Computed values

According to PBEsol, 4H-germanium (ε_biax = +2% in the (0001) plane) has a strain component in the direction normal to (0001) of -0.799 %.
At the MACE-MPA-0 (machine-learned potential) level, LaNi2Zn in P63/mmc (+2.4% biaxial strain in the (0001) plane) shows a cell volume per atom of 17.0 A^3/atom.
Experiment gives Mn (I-43m) a volume of 12.20 Å³/atom (diffraction). At the MACE-MPA-0 (machine-learned potential) level, hcp manganese in P6_3/mmc, hexagonal shows a cell volume per atom of 11.0 A^3/atom.
Experimentally, Co (P63/mmc) has a saturation moment per atom of 1.72 μB (from saturation magnetisation). According to PBEsol, hcp cobalt has a magnetization M of 1.61 μ_B/atom.
At the r2SCAN+D3(BJ) level, InAl3P2As2 in P3m1, trigonal shows a theoretical band gap of 1.25 eV.
At the PBEsol level, PZT 50/50 in Pmm2, orthorhombic (ε_biax = +0.5% in the (010) plane) shows a theoretical band gap of 2.33 eV.
According to r2SCAN, Li2Ta2O3Te3 in R3, rhombohedral (remark: doubtful: it includes the strain energy of another functional's geometry) has a formation energy per atom of -1.34 eV atom⁻¹.
At the PBEsol level, CaLa2NbO6 in P2_1/c, monoclinic shows a ρ_calc of 6.085 g cm⁻³, an avg. NN distance r_NN of 2.130 Å, a lattice parameter a of 5.713 Å, a unit-cell parameter b of 5.948 Å, a unit-cell edge length c of 9.903 Å and an interaxial angle β in the conventional cell of 124.7 degrees.